Simulation summary

HfSn2SiO8 [#5]
functional: r²SCAN+rVV10
CBM effective mass: 0.71 m_e

V2CO2 [#119], free-standing 2D crystal, thickness 1 layer
functional: PBE+D3(BJ)
net magnetization: 0.2 μ_B/atom

monoclinic HfO2, neutral vacancy on the Hf sublattice (V(Hf)), 24-atom supercell
functional: DFT-PBE
remark: doubtful: the moment doesn't fit the electron count, so bands are partly filled on this k-mesh
net spin magnetic moment per cell: 2.136 μ_B
maximum local spin moment: 0.676 μ_B

diamond-cubic Ge
functional: DFT-PBEsol
cell volume per atom: 23 Å³/atom
measured: volume 22.63 Å³/atom (298 K, diffraction)

Sb4Se3Te3 [#6], free-standing 2D crystal, thickness 1 layer
functional: DFT-PBE
remark: doubtful
electron affinity: 4.4 eV

TaNbN2(100) surface [#44], d_slab = 4.4 Å
functional: DFT-PBEsol
electron work function: 4.0 eV

Zr2CSi [Pmc21]
functional: DFT-PBE
DOS near E_F (about ±0.4 eV): 0.309 states/eV per atom

LiAuAsCl(010) surface [#59], d_slab = 14.3 Å
functional: r²SCAN+SOC
remark: doubtful: it includes the strain energy of another functional's geometry
γ_surf: 0.5 J/m²

Ba3Zr2HfO9 [#164], In atom occupying a Ba lattice site (In(Ba)) (site 2 of 2), 1 out of 6
functional: MS2
remark: doubtful: it includes the strain energy of another functional's geometry
substitution energy: 5.5 eV

SnSiGe2(10-10) surface [#186], 10.7 Å layer with hydrogen surface passivation
functional: BLYP
electron affinity: 3.6 eV

Mg2ZrTiS6 [#146], neutral vacancy on the Mg sublattice (V(Mg)) (site 2 of 2), 40-atom cell, μ_i = μ_i(pure element)
functional: DFT (r2SCAN)
defect formation energy: 5.5 eV

Ge3Si2C [#156], Sb atom occupying a Si lattice site (Sb(Si)) (next to 4 Ge), 1 out of 8
functional: DFT-PBEsol
a-axis lattice constant: 3.758 Å
unit cell dimension c: 9.212 Å
doped-site bond distance d_avg, averaged over the 4 nearest neighbours: 2.562 Å
ΔV/V (per-atom volumes): 3.014 %

rock-salt SrSe [Fm-3m], (110) surface, 15.4 Å film
functional: DFT (LDA)
calculated VBM–CBM gap: 1.6 eV
measured: bulk SrSe (Fm-3m): band gap 3.81 eV (single crystal, optical spectra)

Mg3ZnO4 [Pm-3m], Ga substituting for Zn, 1 in 4
functional: PET-OMat-S+D3(BJ) (machine-learned potential)
substitution energy: 1.2 eV

Ca2SrMgSi2 [P21/c], La substituting for Ca (8-fold site), 1 in 8
functional: PW91
remark: doubtful: it includes the strain energy of another functional's geometry
substitution energy: 0.1 eV

1T-Nb2CS2
functional: DFT (LDA)
heat of formation: -1.1 eV/atom

pseudobrookite-type MgTi2O5
functional: rigid-ion Morse (force field)
cell volume per atom: 12 Å³/atom
measured: volume 11.37 Å³/atom (diffraction)

Zn2STe(11-20) surface [#156], d_slab = 4.0 Å
functional: DFT-PBE
ionization potential (IP): 5.8 eV

sapphire (Al2O3), (0001) surface, d_slab = 6.5 Å
functional: r²SCAN+D4
electron affinity: 1.5 eV
measured: Al2O3 (phase not stated): electron affinity 1.92 eV

YTeF [R-3m]
functional: DFT-PBEsol
a-axis lattice constant: 4.092 Å
unit cell dimension c: 29.32 Å

Hf2Zr2N3 [#160], neutral vacancy on the N sublattice (V(N)) (next to 3 Hf and 3 Zr), 28-atom supercell
functional: DFT-PBE
average nearest-neighbor outward relaxation at the defect site: 0.030 Å
maximum displacement of a host atom from its unrelaxed position: 0.082 Å

GaAl4As5(010) surface [#8], d_slab = 6.0 Å
functional: r²SCAN+D4
remark: doubtful: it includes the strain energy of another functional's geometry
γ_surf: 1.0 J/m²

MnNi4 [#139]
functional: PET-OMat-S (machine-learned potential)
G_Hill: 93.77 GPa
isotropic Young's modulus in the Voigt–Reuss–Hill (VRH) scheme: 222.1 GPa
elastic stiffness c11: 254.2 GPa
elastic stiffness c12: -16.09 GPa
elastic stiffness c13: 93.03 GPa
elastic stiffness c33: 228.2 GPa
measured: MnNi4 (alloy, Fm-3m): Young's modulus 191 GPa (nanoindentation)

TiO2(B) [C2/m], (001) surface, 12.4 Å film
functional: DFT (LDA)
ionization potential (IP): 7.2 eV
measured: TiO2 (P42/mnm): ionisation energy 7.36 eV (single crystal, (001) face, photoelectron spectroscopy)

Si3As4 [#215]
functional: PBE+D3(BJ)
G_Hill: 42.73 GPa
isotropic Young's modulus in the Voigt–Reuss–Hill (VRH) scheme: 105.0 GPa
elastic stiffness c11: 106.1 GPa
elastic stiffness c12: 43.65 GPa
elastic stiffness c44: 52.73 GPa
Poisson's ratio (Voigt–Reuss–Hill average): 0.229

Bi3SbS2TeSe3 [#8], free-standing 2D crystal, thickness 1 layer
functional: DFT (LDA)
remark: doubtful
electron affinity: 5.4 eV

Si2CGe [#115], P atom occupying a C lattice site (P(C)), 1 out of 8
functional: DFT (r2SCAN)
DOS near E_F (about ±0.4 eV): 0.087 states/eV per atom

Mn2Fe2Co [#12]
functional: WC
net magnetization: 1.7 μ_B/atom

SnSi3C4 [R3m], (11-20) surface, 6.4 Å film
functional: PET-OMAD-S (machine-learned potential)
γ_surf: 2.2 J/m²

MnFeNi [I4mm], (110) surface, 5.2 Å film
functional: r²SCAN+rVV10
electron work function: 4.4 eV

BiSb [#221]
functional: DFT-PBEsol
remark: doubtful
DOS near E_F (about ±0.4 eV): 0.617 states/eV per atom
enthalpy of mixing ΔH_mix with respect to pure Im-3m antimony and Im-3m bismuth: -1.703 meV atom⁻¹

2H-WSSe
functional: PBE+D3(BJ)
cell volume per atom: 19 Å³/atom